{"formula": "TiMoSi4", "sg": "Cmme", "xc": "MACE-MPA-0 (machine-learned potential)", "formation energy [eV per atom]": -0.47}
{"formula": "CoSn2P2O10", "sg": "P21/c", "xc": "PBE+U", "formation energy [eV per atom]": -2.29}
{"formula": "SiCO4", "sg": "P2", "xc": "r²SCAN", "remark": "doubtful: it includes the strain energy of another functional's geometry", "formation energy [eV per atom]": -1.95}
{"formula": "intermetallic MoRu9", "sg": "P-6m2", "xc": "PET-MAD-S 1.6 (machine-learned potential)", "formation energy [eV per atom]": 0.02}
{"formula": "gallium arsenide GaAs", "sg": "P63/mmc", "xc": "PBEsol", "formation energy [eV per atom]": -0.02, "expt.": "GaAs (zincblende, F-43m): formation enthalpy -74 kJ/mol"}
{"formula": "potassium niobium bismuth oxide K2NbBiO6", "sg": "Fm-3m", "xc": "PBE", "remark": "doubtful: it includes the strain energy of another functional's geometry", "formation energy [eV per atom]": -1.80}
{"formula": "vanadium lead germanide V6PbGe", "sg": "P-6m2", "xc": "PBEsol", "formation energy [eV per atom]": 0.01}
{"formula": "SbAlSeTe2", "sg": "R3m", "xc": "LDA", "formation energy [eV per atom]": -0.34}
{"formula": "InSe", "sg": "P63/mmc", "xc": "PBE", "formation energy [eV per atom]": -0.41, "expt.": "InSe (rhombohedral, R3m): formation enthalpy -118 kJ/mol (298 K)"}
{"formula": "InGaNAs", "sg": "I212121", "xc": "r²SCAN", "formation energy [eV per atom]": -0.12}
{"formula": "hafnium molybdenum nitride Hf2MoN3", "sg": "P-3m1", "xc": "PET-MAD-S 1.6 (machine-learned potential)", "formation energy [eV per atom]": -1.40}
{"formula": "potassium yttrium titanium oxide KYTiO4", "sg": "P4/nmm", "xc": "PBEsol", "formation energy [eV per atom]": -3.10}
{"formula": "indium gallium sulfide InGaS3", "sg": "R3c", "xc": "PBE", "formation energy [eV per atom]": -0.49}
{"formula": "calcium zinc chloride CaZnCl4", "sg": "P2/m", "xc": "PBE+D3(BJ)", "formation energy [eV per atom]": -1.82}
{"formula": "Ti2ZrS6", "sg": "P-3m1", "xc": "PBE", "remark": "doubtful: it includes the strain energy of another functional's geometry", "formation energy [eV per atom]": -1.36}
{"formula": "vanadium niobium selenide VNbSe4", "sg": "P-6m2", "xc": "LDA", "remark": "doubtful: it includes the strain energy of another functional's geometry", "formation energy [eV per atom]": -0.79}
{"formula": "tantalum tungsten molybdenum nitride TaW2MoN4", "sg": "Amm2", "xc": "PBEsol", "formation energy [eV per atom]": -0.64}
{"formula": "B4 ZnO", "xc": "PBE+D2", "remark": "doubtful: it includes the strain energy of another functional's geometry", "formation energy [eV per atom]": -1.50, "expt.": "formation enthalpy -1.816 eV/atom (wurtzite, 298.15 K)"}
{"formula": "Al4GaB7N12", "sg": "P3m1", "xc": "revPBE", "remark": "doubtful: it includes the strain energy of another functional's geometry", "formation energy [eV per atom]": -0.64}
{"formula": "ordered Si0.5Ge0.25Sn0.25", "sg": "Pmm2", "xc": "rSCAN", "remark": "doubtful: it includes the strain energy of another functional's geometry", "formation energy [eV per atom]": 0.11}
{"formula": "ordered Hf0.5Ti0.5O2", "sg": "P21/c", "xc": "PBE", "formation energy [eV per atom]": -3.28, "expt.": "HfTiO4 (orthorhombic alpha-PbO2 type, disordered, Pbcn): formation enthalpy -2034 kJ/mol (powder, 298 K, oxide-melt solution calorimetry with tabulated oxide enthalpies)"}
{"formula": "strontium cadmium tungsten sulfide Sr2CdWS6", "sg": "I4/m", "xc": "LDA", "remark": "doubtful: it includes the strain energy of another functional's geometry", "formation energy [eV per atom]": -1.12}
{"formula": "hafnium platinum sulfide HfPt2S6", "sg": "C2/m", "xc": "r²SCAN+D3(BJ)-ATM", "remark": "doubtful: it includes the strain energy of another functional's geometry", "formation energy [eV per atom]": -0.93}
{"formula": "PbCaW2S6", "sg": "P4/mmm", "xc": "PBEsol", "formation energy [eV per atom]": -0.51}